DFT results

Within r²SCAN, tetragonal ordered Mg0.5Zn0.5Cu3 in P4/mmm (+0.8% biaxial strain parallel to (110)) is found to have a cell parameter a of 3.688 Å, a c lattice constant of 7.393 Å, a calculated density of 7.777 g/cm3, an average distance from each atom to its closest neighbor of 2.573 Å, a shortest bond length from Cu to its first coordination sphere of 2.568 Å and a maximum first-shell bond length around copper of 2.655 Å.
cubic Zr3Co6Ga2 in Im-3m was studied in GGA-PBE, where its cell parameter a equals 8.562 Å.
As measured, LaCu2 (P6/mmm) at ambient pressure has a = 4.345, c = 3.819 Å (diffraction). Within GGA-PBE, hexagonal LaCu2 in P6/mmm (external pressure of 3 GPa) is found to have a cell parameter a of 4.311 Å, a c lattice constant of 3.747 Å, a calculated density of 7.324 g/cm3, an average distance from each atom to its closest neighbor of 2.698 Å, a shortest bond length from La to its first coordination sphere of 3.115 Å and a maximum first-shell bond length around lanthanum of 3.115 Å.
In experiments on Cr2O3 (R-3c), a = 4.961 Å (corundum, 298 K) and the density is 5.21 g/cm³ (eskolaite, 298 K). Within GGA-PBEsol, corundum-type chromia is found to have a cell parameter a of 4.854 Å, a c lattice constant of 13.69 Å, a calculated density of 5.420 g/cm3 and an average distance from each atom to its closest neighbor of 1.940 Å.
Within GGA-PBE, SnGe11 in P3m1 is found to have a cell parameter a of 4.117 Å, a c lattice constant of 20.36 Å, a calculated density of 5.098 g/cm3 and an average distance from each atom to its closest neighbor of 2.517 Å.
In the lab, Cs3MnF7 (P4/mbm) shows a = 8.369, c = 6.233 Å (diffraction). tetragonal Cs3MnF7 in P4/mbm was studied in PBE+U, where its cell parameter a equals 8.574 Å and its c lattice constant equals 6.314 Å.
Within GGA-PBEsol, trigonal ordered In0.5Al0.5N in P3m1 (+1.6% biaxial strain parallel to (0001)) is found to have a cell parameter a of 3.360 Å, a c lattice constant of 5.397 Å, a calculated density of 5.343 g/cm3, an average distance from each atom to its closest neighbor of 1.964 Å, a shortest bond length from In to its first coordination sphere of 2.106 Å and a maximum first-shell bond length around indium of 2.183 Å.
cubic Be6Ni7Ge2 in Fd-3m was studied in GGA-PBE, where its cell parameter a equals 10.67 Å.
cubic Ba2OsCdC6 in Fm-3m was studied in GGA-PBEsol, where its cell parameter a equals 8.607 Å, its calculated density equals 6.766 g/cm3 and its average distance from each atom to its closest neighbor equals 2.225 Å.
When BaFe2P2 (I4/mmm) at ambient pressure is measured, a = 3.84, c = 12.442 Å. tetragonal BaFe2P2 in I4/mmm (external pressure of 2.5 GPa) was studied in GGA-PBEsol, where its cell parameter a equals 3.769 Å, its c lattice constant equals 11.96 Å, its calculated density equals 6.080 g/cm3, its average distance from each atom to its closest neighbor equals 2.398 Å, its shortest bond length from Ba to its first coordination sphere equals 3.268 Å and its maximum first-shell bond length around barium equals 4.088 Å.
When ZnS (P63mc) is measured, a = 3.823, c = 6.256 Å (wurtzite) and the density is 4.09 g/cm³ (wurtzite 2H, X-ray density). Within GGA-PBE, wurtzite zinc sulfide is found to have a cell parameter a of 3.846 Å, a c lattice constant of 6.307 Å, a calculated density of 4.004 g/cm3, an average distance from each atom to its closest neighbor of 2.358 Å, a shortest bond length from S to its first coordination sphere of 2.358 Å and a maximum first-shell bond length around sulfur of 2.362 Å.
Within GGA-PBE, Zr2Mo3C3Sn2 in P3m1 is found to have a cell parameter a of 3.359 Å, a c lattice constant of 18.57 Å, a calculated density of 6.806 g/cm3, an average distance from each atom to its closest neighbor of 2.297 Å, a shortest bond length from Zr to its first coordination sphere of 2.819 Å and a maximum first-shell bond length around zirconium of 3.359 Å.
Within GGA-PBEsol, monoclinic Y2TaNbO8 in C2 (+2% biaxial strain parallel to (001)) is found to have a cell parameter a of 7.099 Å, a lattice constant b of 11.12 Å, a c lattice constant of 5.058 Å, a calculated density of 6.496 g/cm3, an average distance from each atom to its closest neighbor of 1.958 Å and a shortest bond length from Y to its first coordination sphere of 2.300 Å.
Within rVV10, orthorhombic AlB3N2As2 in Pmm2 is found to have a cell parameter a of 3.161 Å, a lattice constant b of 6.652 Å, a c lattice constant of 5.503 Å, a calculated density of 3.405 g/cm3 and an average distance from each atom to its closest neighbor of 1.639 Å.
orthorhombic GdCu5Sn in Pnma was studied in PBE+U, where its cell parameter a equals 8.308 Å, its lattice constant b equals 5.047 Å and its c lattice constant equals 10.64 Å.
Within PBE+D3(BJ), monoclinic VSnS4 in P2/m (remark: not the ground state) is found to have a cell parameter a of 5.418 Å, a lattice constant b of 3.437 Å, a c lattice constant of 6.276 Å, a calculated density of 4.234 g/cm3, an average distance from each atom to its closest neighbor of 2.411 Å and a ∠(a, c) of the conventional cell of 90.64 °.
Within GGA-PBE, orthorhombic Mo12NiSi3 in Pmmm is found to have a cell parameter a of 4.900 Å, a lattice constant b of 4.901 Å and a c lattice constant of 9.806 Å.
tetragonal La3Ti2RuO9 in P4/mmm (external pressure of 16 GPa) was studied in LDA, where its cell parameter a equals 3.824 Å, its c lattice constant equals 11.30 Å, its calculated density equals 7.613 g/cm3, its average distance from each atom to its closest neighbor equals 2.033 Å and its mean bond length between the Ru site and its 6 nearest neighbours equals 1.914 Å.
Within GGA-PBE, Er3Co13Al2 in R-3m is found to have a cell parameter a of 4.831 Å and a c lattice constant of 36.48 Å.
Experiment gives Cu2PbO2 (C2/c) a = 8.223, b = 8.289, c = 6.015 Å (diffraction, on the paper's own axes). Within r²SCAN, monoclinic Cu2PbO2 in C2/c (-2.25% biaxial strain parallel to (010)) is found to have a cell parameter a of 7.963 Å, a lattice constant b of 8.609 Å, a c lattice constant of 5.871 Å, a calculated density of 8.184 g/cm3, an average distance from each atom to its closest neighbor of 1.928 Å and a shortest bond length from Pb to its first coordination sphere of 2.275 Å.
Within GGA-PBE, rhombohedral ordered Hf0.6Ti0.4N in R-3m (-0.8% biaxial strain parallel to (0001)) is found to have a cell parameter a of 3.123 Å, a c lattice constant of 38.33 Å, a calculated density of 10.79 g/cm3, an average distance from each atom to its closest neighbor of 2.196 Å, a shortest bond length from Ti to its first coordination sphere of 2.170 Å and a maximum first-shell bond length around titanium of 2.186 Å.
tetragonal MnFeCo3Ni3 in P4mm (-1% [110] uniaxial strain) was studied in GGA-PBEsol, where its cell parameter a equals 3.464 Å, its c lattice constant equals 7.000 Å, its calculated density equals 9.166 g/cm3, its average distance from each atom to its closest neighbor equals 2.435 Å, its shortest bond length from Ni to its first coordination sphere equals 2.439 Å and its maximum first-shell bond length around nickel equals 2.484 Å.
orthorhombic GeSc2Te4 in F222 was studied in GGA-PBEsol, where its cell parameter a equals 8.219 Å, its lattice constant b equals 8.221 Å, its c lattice constant equals 11.52 Å, its calculated density equals 5.743 g/cm3 and its average distance from each atom to its closest neighbor equals 2.879 Å.
When AlP (F-43m) is measured, the density is 2.424 g/cm³. Within GGA-PBEsol, wurtzite aluminum phosphide is found to have a cell parameter a of 3.862 Å, a c lattice constant of 6.340 Å, a calculated density of 2.351 g/cm3, an average distance from each atom to its closest neighbor of 2.367 Å and a shortest distance between aluminum and a neighbouring atom of 2.367 Å.